Computed values

GW (G0W0@r2SCAN) run on ordered W₀.₅Mo₀.₅Se₀.₂₅Te₁.₇₅ (P3m1, trigonal) finished: calculated E_g^dir = 0.850 eV
r2SCAN0 run on In₂CrO₆ (I4̄2m, tetragonal) finished: calculated E_g^dir = 4.428 eV
HSE06@PBE run on AlBN₂ (P4̄m2, tetragonal), under biaxial strain of -3% in the (110) plane finished: calculated E_g^dir = 4.208 eV
Hartree-Fock run on LaAlTeSe (Pm, monoclinic), -2.25% axial strain in the [010] direction finished: calculated E_g^dir = 5.866 eV
r2SCAN+rVV10+SOC run on C10H10Cl4N2Pt (C2/m), at 6 GPa finished: calculated E_g^dir = 0.968 eV
PBE0 run on In5P4Sb (I-4m2), +0.75% uniaxial strain along [001] finished: calculated E_g^dir = 1.263 eV
HSE06 hybrid DFT run on AgSnGaF₆ (P3, trigonal), under biaxial strain of +0.75% in the (0001) plane finished: calculated E_g^dir = 5.293 eV
HSE06 hybrid DFT run on In₂SnCl₄ (C2/m, monoclinic) finished: calculated E_g^dir = 2.862 eV
HSE06+D3 run on molybdenum diselenide (P6̄m2, hexagonal) finished: calculated E_g^dir = 1.984 eV, hole effective mass m_h* harmonically averaged over directions = 1.016 m_0; vs observed: MoSe2 (P63/mmc): smallest direct gap 1.55 eV (single crystal, 300 K, A exciton transition energy, exciton binding not added, piezoreflectance); MoSe2 (phase not stated): hole mass 0.67 m_e (monolayer, spin-resolved, lighter of two spin-split valence bands)
DFT-LDA run on yttrium disulfide (P2₁/c, monoclinic) (remark: doubtful: the gap is so narrow that the bands may be crossed or inverted) finished: calculated E_g^dir = 0.815 eV
GW (G0W0@r2SCAN) run on SnBi₂PbO₆ (R3, rhombohedral), same cell size and shape as FeBi₂PbO₆ finished: calculated E_g^dir = 3.010 eV
TASK run on C₃₆H₃₂O₄ (P1̄, triclinic), under 3 GPa finished: calculated E_g^dir = 3.892 eV
r2SCAN+D3(BJ) run on C₃H₅F₅NNb (Pna2₁, orthorhombic) finished: calculated E_g^dir = 5.141 eV
HSE06 hybrid DFT run on NaLi₂AcP₂ (P3̄m1, trigonal), -0.8% axial strain in the [0001] direction finished: calculated E_g^dir = 1.868 eV, median optical transition energy E_med = 4.856 eV, strain-induced change in total energy = 0.353 meV/atom, uniaxial stress (tension positive) = -0.762 GPa
MS0 run on C₂H₆Hg (P2₁/c, monoclinic), under 2 GPa finished: calculated E_g^dir = 4.600 eV
HSE06 hybrid DFT run on Rb4HClBr2 (P2/m) finished: calculated E_g^dir = 4.845 eV
optB86b-vdW run on Ti₆Ga₂S (Fm3̄m, cubic) (remark: doubtful: the gap is so narrow that the bands may be crossed or inverted) finished: calculated E_g^dir = 0.184 eV
GGA-PBEsol run on sodium bismuth titanate (P4mm, tetragonal) (remark: doubtful: it relaxed to a cell whose proportions differ from the given one's by over 8%) finished: calculated E_g^dir = 2.448 eV; vs observed: Bi0.5Na0.5TiO3 (rhombohedral perovskite, R3c): band gap 3.3 eV
HSE06+D3 run on GeH3Cl (Cmc21), at 3 GPa finished: calculated E_g^dir = 6.077 eV
CAM-B3LYP run on α-nitrogen dioxide finished: calculated E_g^dir = 7.592 eV
r2SCAN meta-GGA run on Pb₄SnSe₅ (R3̄m, rhombohedral) finished: calculated E_g^dir = 0.422 eV
HSE06 hybrid DFT run on gamma-lithium phosphate, under biaxial strain of +3% in the (010) plane finished: calculated E_g^dir = 7.588 eV; vs observed: unstrained Li3PO4 (Pnma): optical gap 8.37 eV (single crystal, 78 K, optical absorption edge at K = 100 cm-1)
HSE06 hybrid DFT run on ordered Ba₀.₂₅Sr₀.₇₅O (Pm3̄m, cubic) finished: calculated E_g^dir = 3.915 eV, hole effective mass m_h* harmonically averaged over directions = 0.844 m_0
evGW0@r2SCAN run on sodium pyrosilicate (P2/c, monoclinic) finished: calculated E_g^dir = 6.630 eV
vdW-DF3-opt2 run on ordered Rb₁.₅K₀.₅ZnPb (Pm, monoclinic), under biaxial strain of -2.25% in the (001) plane finished: calculated E_g^dir = 0.304 eV
GW (G0W0@r2SCAN) run on Li₅HCl₄ (I4/mmm, tetragonal) finished: calculated E_g^dir = 7.380 eV
DFT-LDA run on PbTl₂MoWO₈ (R3m, rhombohedral) finished: calculated E_g^dir = 3.444 eV
HSE06 hybrid DFT run on RaSrSTe (R3m, rhombohedral), same cell size and shape as BaSrSTe finished: calculated E_g^dir = 2.879 eV, hole effective mass m_h* harmonically averaged over directions = 0.478 m_0, G_H = 23.52 GPa, isotropic Young's modulus in the Voigt–Reuss–Hill (VRH) scheme = 59.99 GPa, C11 = 71.51 GPa, C12 = 26.32 GPa
GGA-PBEsol run on Sn₂Cd₃S₃Se₂ (Imm2, orthorhombic) finished: calculated E_g^dir = 0.770 eV
rMGGAC run on ordered GaP₀.₆As₀.₄ (C2, monoclinic) finished: calculated E_g^dir = 2.629 eV; vs observed: GaP0.6As0.4 (alloy, F-43m): smallest direct gap 2.16 eV (polycrystal, 1e+17 carriers per cm³, 300 K, electroreflectance)
GGA-PBEsol run on K₂ScInO₄ (P6̄m2, hexagonal), under biaxial strain of +1% in the (0001) plane finished: calculated E_g^dir = 2.380 eV
evGW@r2SCAN run on Mg₅BeNiO₈ (Immm, orthorhombic) finished: calculated E_g^dir = 5.398 eV